Calculated properties

crystal  space group  system  functional  result  lab value
cubic BaCl2 (111) surface  -  -  r2SCAN+rVV10  surface energy γ 0.3 J/m²  -
LiCuGa2Te4  I-4  temperature: 300, mass of: Li, mass: 108.0  Boltzmann equation in r2SCAN+rVV10, with Li's mass set to 108  wave-like tunneling fraction of the lattice thermal conductivity at room temperature from the Boltzmann transport equation in r2SCAN with the mass of one element altered 2.00 %; four-phonon contribution to the total scattering rate of heat-carrying phonons at room temperature with one element's mass modified (BTE, r2SCAN) 14.0 %; phonon MFP at 50% κL accumulation at room temperature from the r2SCAN BTE with the atomic mass of one element modified 131.0 nm; BTE-calculated LTC along the a axis at room temperature using r2SCAN with one element assigned a different mass 4.39 W/(m K); b-axis lattice thermal conductivity at room temperature (BTE, r2SCAN) with the atomic mass of one element changed 4.39 W/(m K); phonon thermal conductivity in the c direction at room temperature from the BTE with r2SCAN force constants and one element assigned a different mass 4.41 W/(m K)  -
Tm-123 (Ba2TmCu3O7)  -  -  DFT-PBEsol  incompressibility 133 GPa  -
B2 SrS  -  -  DFT-r2SCAN  cell volume per atom 24 Å³ per atom  SrS (Fm-3m): volume 27.27 Å³/atom (diffraction)
ScPt2Si (132) surface  Cmcm  -  r2SCAN+rVV10  E_vac − EF 4.2 eV  -
NaTa3O8  P2_1/c  -  DD-r2SCANH with spin-orbit coupling  calculated band gap 6.0 eV  -
PbLa2S4  I-42d  -  AMSET without the carriers' screening of phonons (r2SCAN's bands fitted to HSE06's, with spin-orbit coupling)  Fröhlich scattering fraction for holes in the impurity-free crystal at 900 K 97 %; thermoelectric power factor (PF) anisotropy ratio, best/worst axis, with hole doping optimized for the best axis (AMSET, T = 900 K) 13.5; maximum p-type power factor along the best axis at 900 K from AMSET 10.8 μW/(cm K²); AMSET-predicted p-type electrical conductivity at a carrier density of 10¹⁹ cm⁻³ and T = 900 K 3 S/cm; μp from AMSET at 900 K and 10¹⁹ holes/cm³ 2 cm²/Vs  -
Fe2CoAl  Pmmm  double counting: fixed, bands: r2scan, kelvin: 600  r2SCAN+DMFT at 600 K with a fixed double counting, paramagnetic, with an assumed rate for phonons  DMFT-calculated specific electrical resistance at 600 K 129.9 micro-ohm cm; paramagnetic-state thermoelectric power at 600 K from dynamical mean-field theory -2 uV/K  -
BaSrMgAs2  Cmc21  (150) surface  r2SCAN+rVV10  surface energy γ 0.8 J/m²  -
Ga4Se3S2  C2/m  -  r2SCAN with the coupling to phonons  linear specific heat coefficient γel (r2SCAN, incl. any SOC correction) 6.13 mJ/(mol K²)  -
AgCuAl2S4  I-42m  temperature: 300, mass of: Al, mass: 85.7  Boltzmann equation in r2SCAN+rVV10, with Al's mass set to 85.7  average lattice thermal conductivity at room temperature (BTE, r2SCAN) with the atomic mass of one element changed 3.01 W/(m K); maximum directional κL at room temperature from the r2SCAN phonon Boltzmann transport equation with one element's mass modified 3.46 W/(m K); lattice thermal conductivity along the least conductive direction at room temperature (BTE, r2SCAN, one element's atomic mass modified) 2.11 W/(m K); κ_lat anisotropy ratio (max/min) at room temperature from the r2SCAN phonon BTE with mass substitution on a single element 1.64; κ_lat (avg., isotopically pure, 300 K, r2SCAN-BTE, mass of one element modified) 3.02 W/(m K); mean phonon Γ/ω at room temperature (r2SCAN BTE, atomic mass of one species altered) 2.51 %  -
SrZn2O3  Cmc21  -  PBEsol, quasi-harmonic to first order  c-axis coefficient of thermal expansion αc at room temperature calculated with PBEsol 17.4 ×10⁻⁶ K⁻¹  -
Sr2MnSbO6  I4/m  -  DFT-r2SCAN  ΔHf -2.5 eV/atom  -
CaSc2Au3  P4/mmm  -  DFT-r2SCAN  cell volume per atom 21 Å³ per atom  -
CrFeAs2  Pnnm  -  DFT-r2SCAN  cell volume per atom 16 Å³ per atom  -
URuSb2  P4/nmm  -  DFT-r2SCAN  maximum local moment m_max 2.30 μB; μ0M 0.00 T; absolute spin polarisation at the Fermi level 0.00 %; energy of the lowest non-ferromagnetic order relative to the ferromagnetic state -51 meV per magnetic atom  -
K2PaF7  C2/c  -  TASK  calculated band gap 5.0 eV  -
HgGa4Sb4Te  Cm  temperature: 300  r2SCAN+rVV10  largest principal value of the r2SCAN BTE lattice thermal conductivity tensor at room temperature 4.39 W/(m K); isotropic average of the lattice thermal conductivity tensor at room temperature without isotopic disorder (phonon Boltzmann equation, r2SCAN meta-GGA) 3.19 W/(m K); τ_4ph⁻¹/τ_tot⁻¹ for heat-carrying modes (r2SCAN-BTE, T = 300 K) 22.0 %; phonon mean free path at which the normalized cumulative κL reaches 0.5 (BTE with r2SCAN, T = 300 K) 39.3 nm; BTE-calculated LTC along the a axis at room temperature using r2SCAN 2.74 W/(m K); b-axis lattice thermal conductivity at room temperature from the Boltzmann transport equation with r2SCAN 4.39 W/(m K)  -
CaPbZr2O6 (100) surface  Pmc2_1  -  DFT-r2SCAN  surface energy γ 0.7 J/m²  -
Bi2NiO6  P4_2/mnm  u: 13.0, double counting: following, bands: r2scan, kelvin: 600, wavelength: 633  r2SCAN+DMFT at 600 K with U = 13 eV and with a U on the anions, paramagnetic, at long wavelengths  n(ω→0) from DMFT 2.47  -
TlCr(SO4)2  C2/m  -  r2SCAN+U  incompressibility 42 GPa  -
NbCoB2  Pnma  -  DFT-r2SCAN  density 7.51 g/cc; E_hull (compound itself excluded from the hull) 16 meV per atom; atomization energy per atom 6.47 eV/atom; density of states at the Fermi energy 0.37 per eV per atom  -
Al2SeS2  I41md  (112) surface  DFT-r2SCAN  surface energy γ 0.7 J/m²  -
Ga2Te5  C2/m  -  HSE06+D3  calculated band gap 0.8 eV  Ga2Te5 (I4/m): smallest direct gap 1.36 eV (film, optical absorption corrected for scattering)
β-Ta2H  -  -  DFT-r2SCAN  modulus of rigidity (G) 73 GPa; modulus of elasticity 196 GPa  -
Sr2CaSn5  Cmcm  -  anisotropic Eliashberg theory in r2SCAN  superconducting transition temperature from anisotropic Eliashberg theory with the r2SCAN functional 0.6 K  -
MgHgTe2  R3m  -  DFT-HSE06  calculated minimum direct energy gap 0.99 eV; calculated Eg^SOC 0.69 eV  -
Ti2SnN  P6_3/mmc  -  DFT-r2SCAN  incompressibility 141 GPa  -
LuCu4Al8  I4/mmm  -  DFT-r2SCAN  ΔHf -0.3 eV/atom  -
Sc2TiO5  Cmc2_1  -  r2SCAN+rVV10  incompressibility 176 GPa  -
Cd4ZnO5  R3m  -  DFT-HSE06  calculated minimum direct energy gap 1.08 eV  Cd0.8Zn0.2O (alloy, Fm-3m): optical gap 2.52 eV (film, Optical gap)
Ti5Be3  P4/mmm  (001) surface  DFT-r2SCAN  surface energy γ 2.4 J/m²  -